r2SCAN-L gives Ba2LaTaO6 [R-3] (+2.4% uniaxial strain along [1-100], other dimensions held) (remark: doubtful: a reported test of magnetic order or of stability may not show what is said of it) a strain energy of 4.705 meV/atom.
optB88-vdW gives Ga₃Rh₆Zr₂Hf [#71] (pressure: 5 GPa) a DOS within ~0.4 eV of EF of 0.304 states/eV per atom.
DFT (r2SCAN) gives TiNaK₂OF₅ [#107] a volume of 14.3 Å³/atom.
DFT (PBEsol) gives Zr4VCr3Ge4 [C2/m] (remark: doubtful) a polycrystalline P-wave velocity of 5.859 km s⁻¹, a polycrystalline transverse sound velocity of 3.338 km s⁻¹ and a ΘD (elastic) of 437.8 K.
DFT-LDA gives CuNa₂LiO₂ [#139] (remark: doubtful: it includes the strain energy of another functional's geometry) a ΔEf of -1.33 eV atom⁻¹.
DFT (r2SCAN) gives PdRh [#187] (remark: doubtful: a missing or small moment may come from starting with too little spin, or none) a volume of 14.4 Å³/atom.
HISS+SOC predicts that CaAuAgGe2 [I-4m2] (on the lattice of CaAuCuGe2) has a DOS within ~0.2 eV of EF of 0.233 states/eV per atom.
r2SCAN+D3(BJ) predicts that Po₃Se₄S₂ [#1] has a ΔEf of -0.06 eV atom⁻¹.
r2SCAN+SOC gives Hf₂Sb [#139] a DOS within ~0.2 eV of EF of 0.782 states/eV per atom and a mean Fermi speed of 3.002 10⁵ m/s.
rSCAN predicts that ordered SrAuP₀.₅As₀.₅ [#187] (remark: doubtful: it includes the strain energy of another functional's geometry) has a ΔEf of -1.03 eV atom⁻¹.
Experiment gives unstrained FeGe2 (I4/mcm) an ordered moment of 1 μB (for Fe, 4.2 K, approximate). r2SCAN+rVV10 gives CuAl2-type iron digermanide (-2.4% strain applied along the [001] axis) a DOS within ~0.2 eV of EF of 0.388 states/eV per atom, a spin polarisation in the vicinity of the Fermi level of -4.61 % and a largest on-site spin moment of 1.936 μB.
In experiments on AuAl2 (Fm-3m), the volume is 18.00 Å³/atom (diffraction). vdW-DF gives purple plague (AuAl₂) [#225] a volume of 19.6 Å³/atom.
As measured, TaScBa2O6 (Fm-3m) has a band gap of 4.66 eV (powder, diffuse reflectance). hybrid DFT (HSE06) gives double perovskite TaScBa₂O₆ [#225] a calculated direct band gap of 4.673 eV.
r2SCAN+SOC gives Ag₃Zr₂ [#129] (-2% biaxial strain parallel to (100)) a DOS within ~0.2 eV of EF of 0.557 states/eV per atom.
hybrid DFT (HSE06) predicts that Rh₆WV [#123] has a calculated band gap of 0.00 eV.
DFT-LDA gives HfCu₂Na₂Te₄ [#12] (remark: doubtful: it includes the strain energy of another functional's geometry) a ΔEf of -0.58 eV atom⁻¹.
hybrid DFT (HSE06) predicts that Sc₄As₃S [#65] has a DOS within ~0.2 eV of EF of 0.192 states/eV per atom.
RS-DDH+SOC gives Lu₂Ba₃Se₆ [#139] a calculated band gap of 2.31 eV.
DFT (PBEsol) gives NbSi₃CGe₃ [#160] a volume of 18.6 Å³/atom.
Measurements on Li2ZrO3 (C2/c) find a smallest direct gap of 5.5 eV (powder, UV-vis diffuse reflectance). SCAN0 predicts that lithium zirconate [#65] has a calculated direct band gap of 6.970 eV.
r2SCAN-L predicts that MgHgZn2S4 [R3m] has a directional harmonic mean hole mass ⟨1/mh*⟩⁻¹ of 0.543 m0.
DFT-LDA predicts that Ag₂Pt₃CoSc₂ [#69] has a net magnetic moment μ of 0.07 μ_B/atom.
TM predicts that aluminum niobate [#65] has a ΔEf of -2.86 eV atom⁻¹.
DFT-LDA predicts that Sn₃Ba₄O₁₀ [#139] has a calculated band gap of 1.45 eV.
DFT (r2SCAN) predicts that ordered PbHf₀.₅Ti₀.₅O₃ [#44] (pressure: 12 GPa) has a calculated band gap of 1.89 eV.
SevenNet-l3i5 (machine-learned potential) gives Pd₅ScSb [#123] a ΔEf of -0.68 eV atom⁻¹.
QSGW predicts that H2HgF4 [C2/m] (at 6 GPa) has a calculated direct band gap of 7.489 eV.
DFT-LDA gives Ta2Ni [Fmmm] a DOS within ~0.2 eV of EF of 0.786 states/eV per atom and a mean Fermi speed of 4.414 10⁵ m/s.
hybrid DFT (HSE06) gives Ni₃MgS₄ [#215] a lowest Γ-point phonon frequency excluding acoustic modes (imaginary reported as negative) of 79.76 cm^-1.
hybrid DFT (HSE06) gives Pd2NiIn4 [R-3m] a volume of 20.3 Å³/atom.
DFT (PBEsol) predicts that CrRbSe₂ [#119] has a DOS within ~0.2 eV of EF of 0.489 states/eV per atom, a mean Fermi speed of 2.951 10⁵ m/s, a spin polarisation in the vicinity of the Fermi level of 99.98 %, a Voigt–Reuss–Hill shear modulus of 14.65 GPa, an E_Hill of 38.00 GPa and a C11 of 52.32 GPa.
r2SCAN+D3(BJ) predicts that KMgAuSe2 [P2/c] has a volume of 26.7 Å³/atom.